First-principles data

crystal  functional  remark  enthalpy of formation [eV per atom]  measured
M'-yttrium tantalate  PBE  doubtful: it includes the strain energy of another functional's geometry  -3.23  formation enthalpy -2067 kJ/mol, or -3.571 eV/atom (M' monoclinic, powder, 298 K, oxide melt solution calorimetry with literature oxide enthalpies)